Benchmark for cubic Laves phase Mg2Pr

Lattice constant a: calculated: PBE 8.733 Å | experiment: 8.689 Å (Cu2Mg type); 8.696 Å; 8.696 Å (Cu2Mg type); 8.688 Å (4 K, neutron powder diffraction)
Volume: calculated: r2SCAN 27.46 Å³/atom; PBE 27.61 Å³/atom | experiment: 27.33 Å³/atom (diffraction)